{"formula": "MgMn6Ge6", "sg": "P6/mmm", "xc": "r2SCAN meta-GGA", "density [g cm⁻³]": 7.051, "average nearest-neighbor distance [angstrom]": 2.550, "lattice constant a [angstrom]": 5.148, "lattice constant c [angstrom]": 8.101, "average distance from Ge to its 6 nearest neighbors [angstrom]": 2.563, "observed": "a = 5.203, c = 8.091 Å (X-ray powder diffraction)"}
{"formula": "SnSi5C6", "sg": "P31m", "case": "(10-10) surface, 14.3 Å film", "xc": "HSE06 hybrid DFT", "theoretical direct gap Eg,dir [eV]": 2.998}
{"formula": "low cristobalite (SiO2)", "case": "(100)-oriented surface, 10.1 Å film", "xc": "DFT (PBEsol)", "conduction band minimum below the vacuum level [eV]": 4.72, "observed": "SiO2 (phase not stated): electron affinity 0.9 eV"}
{"formula": "AuHf2", "sg": "I4/mmm", "xc": "DFT (PBEsol)", "volume [Å³/atom]": 19.7, "observed": "volume 20.19 Å³/atom (diffraction)"}
{"formula": "Pt2In3Al", "sg": "Cmmm", "case": "(010) surface, 12.5 Å film", "xc": "DFT-LDA", "workfunction [eV]": 4.55}
{"formula": "Bi2LaLi", "sg": "P4/nmm", "xc": "PET-OMat-S (machine-learned potential)", "heat of formation [eV per atom]": -0.74}
{"formula": "(110)-oriented B2 LaMg surface", "sg": "Pm-3m", "case": "16.8 Å film", "xc": "MACE-MPA-0 (machine-learned potential)", "E_surf [J/m²]": 0.68}
{"formula": "galena (PbS)", "case": "(001)-oriented surface, 9.0 Å film", "xc": "DFT (PBE)", "E_surf [J/m²]": 0.24}
{"formula": "NbSiAs", "sg": "P4/nmm", "case": "Bi substituting for As, 1 in 8", "xc": "DFT (PBEsol)", "density of states N(E) averaged over approximately EF ± 0.4 eV [states/eV per atom]": 0.250}
{"formula": "(0001)-oriented PbTl3 surface", "sg": "P6_3/mmc", "case": "8.4 Å film", "xc": "DFT-LDA", "workfunction [eV]": 3.98}
{"formula": "2H-TaS2", "case": "2D sheet, 4 layers", "xc": "rev-vdW-DF2", "workfunction [eV]": 6.19, "observed": "TaS2 (P63/mmc): work function 5.6 eV"}
{"formula": "Na2Mn2AsSb", "sg": "P4mm", "case": "P substituting for As, 1 in 4", "xc": "DFT (PBEsol)", "cell spin magnetic moment [μ_B]": 0.000, "maximum site-projected spin moment [μ_B]": 3.430}
{"formula": "zinc-blende AlP", "sg": "F-43m", "case": "As substituting for P, 1 in 16", "xc": "DFT (PBEsol)", "ΔE_sub [eV]": 0.32}
{"formula": "SnGe7SSe7", "sg": "Pm", "case": "neutral missing selenium atom (site 4 of 7), 32-atom cell, from the pure elements", "xc": "DFT-LDA", "remark": "doubtful: it includes the strain energy of another functional's geometry", "formation enthalpy [eV]": 1.57}
{"formula": "NbZrC2", "sg": "R-3m", "case": "scandium-on-zirconium substitution, 25% Sc", "xc": "DFT (PBEsol)", "density of states N(E) averaged over approximately EF ± 0.4 eV [states/eV per atom]": 0.301}
{"formula": "B6C3Se2S", "case": "2D sheet", "xc": "DFT (PBEsol)", "remark": "doubtful", "valence band maximum below the vacuum level [eV]": 4.62}